crystal & symmetry & system & functional & remark & result & measured \\
\hline
Na2PtO2 & Immm & (010) facet, 4.6 Å thick & HSE06@PBE & doubtful: the step to a band edge, which was taken from another method's bands, may not hold here & calculated Eg^dir 1.523 eV & - \\
LiNiOS & R3m & (11-20) facet, 6.1 Å thick & DFT (PBEsol) & - & γ_surf 0.86 J/m² & - \\
CdI2-type HfS2 & - & two-dimensional structure, thickness 1 layer & DFT-LDA & doubtful: it includes the strain energy of another functional's geometry & ΔHf -1.65 eV atom⁻¹ & - \\
rock-salt AlAs & Fm-3m & (110) surface, 13.0 Å film & DFT (PBEsol) & - & mean nearest-neighbour (NN) spacing 2.569 Å; slab thickness d between the centres of the outermost atoms 11.37 Å; shortest interatomic distance 2.500 Å & - \\
ordered Ga0.75Al0.25As & Cm & - & DFT (PBE) & - & calculated maximum gap around the Fermi energy 0.715 eV; calculated E_LUMO − E_HOMO 0.715 eV & Ga0.75Al0.25As (alloy, F-43m): band gap 1.81 eV (film, 300 K, direct, reflectivity) \\
chalcopyrite CuGaS2 & - & (110) facet, 3.8 Å thick & revPBE & - & calculated Eg^dir 2.196 eV & bulk CuGaS2 (chalcopyrite, I-42d): band gap 2.43 eV (300 K) \\
D03 Cu3Al & Fm-3m & - & r2SCAN meta-GGA & doubtful: the k-mesh, or the interpolation on it, may be too coarse & density of electronic states g(E) within roughly 0.4 eV on either side of the Fermi level 0.263 states/eV per atom & - \\
ZrSiC2 & P6_3mc & - & DFT (PBE) & - & direction-averaged hole mass mh (harmonic mean) 0.247 mₑ; GH 47.20 GPa; Young's modulus (Voigt–Reuss–Hill average) 128.7 GPa; C11 264.0 GPa; C12 90.53 GPa & - \\
SnPtSe4 & Imma & - & DFT (PBE) & - & electron effective mass 0.38 mₑ & - \\
CsSrBr3 & Pnma & (100) surface, 8.4 Å film & PBE+D4 & doubtful: it includes the strain energy of another functional's geometry & γ_surf 0.27 J/m² & - \\
alpha-cristobalite SiO2 & P41212 & - & DFT (PBEsol) & - & calculated electronic band gap 6.03 eV & SiO2 (hexagonal, P3121): band gap 8.9 eV (direct) \\
TaWTe4 & P-6m2 & Sb_{W} center, substitution level 1/4 & SevenNet-0 (machine-learned potential) & doubtful: it includes the strain energy of another functional's geometry & substitution energy E_sub 1.14 eV & - \\
BiYO3 & P3m1 & (11-20) facet, 3.8 Å thick & HSE06@PBE & - & calculated electronic band gap 4.68 eV & BiYO3 (defective fluorite-type cubic, Fm-3m): smallest direct gap 3.6 eV (film, spectroscopic ellipsometry and optical transmission) \\
TiRuO4 & Cmmm & (010) facet, 9.9 Å thick & r2SCAN meta-GGA & - & γ_surf 0.75 J/m² & - \\
Pb6S5Te & P2/m & - & DFT (PBE) & - & cell length a 7.470 Å; unit-cell edge length b 4.315 Å; lattice parameter c 10.58 Å; ρ 7.457 g/cm^3; mean nearest-neighbour (NN) spacing 3.016 Å; average distance between Te and its 6 nearest neighbours 3.182 Å & - \\
ordered AgBr0.75Cl0.25 & Pm-3m & - & r2SCAN meta-GGA & - & calculated electronic band gap 1.12 eV & - \\
ordered In0.25Ga0.5Al0.25P & Cm & (010) facet, 9.9 Å thick & PBE0@PBE & - & calculated electronic band gap 2.41 eV & - \\
Al3NPSb & Cm & (010) surface, 3.6 Å film & DFT (PBEsol) & - & γ_surf 0.54 J/m² & - \\
TaMo3S4Se4 & P3m1 & - & rev-vdW-DF2 & doubtful: the average over energy may be far from the value at the Fermi level itself, and can even change the other way & density of electronic states g(E) within roughly 0.4 eV on either side of the Fermi level 0.212 states/eV per atom & - \\
spinel MnCr2O4 & - & - & r2SCAN meta-GGA & - & calculated maximum gap around the Fermi energy 2.081 eV; calculated E_LUMO − E_HOMO 2.081 eV & band gap 2.5 eV (single crystal, 10 K, optical conductivity onset from reflectivity) \\
ordered Mo0.5W0.5S2 & P-6m2 & As_{S} center (next to 3 W), substitution level 1/16 & DFT (PBE) & doubtful: it includes the strain energy of another functional's geometry & substitution energy E_sub 2.31 eV & - \\
ordered Sc0.8In0.2N & I4/m & - & PET-OMat-S (machine-learned potential) & without LO-TO splitting & maximum zone-center phonon frequency (no LO-TO splitting) 537 cm⁻¹ & - \\
HfCoNiSi2 & I-4m2 & (100) facet, 5.5 Å thick & DFT (PBE) & doubtful: it includes the strain energy of another functional's geometry & γ_surf 2.48 J/m² & - \\
CrBr3 & R-3 & two-dimensional structure, 2L & HSE06 hybrid DFT & - & calculated electronic band gap 2.96 eV & bulk CrBr3 (R-3): optical gap 1.68 eV (4.2 K, optical absorption) \\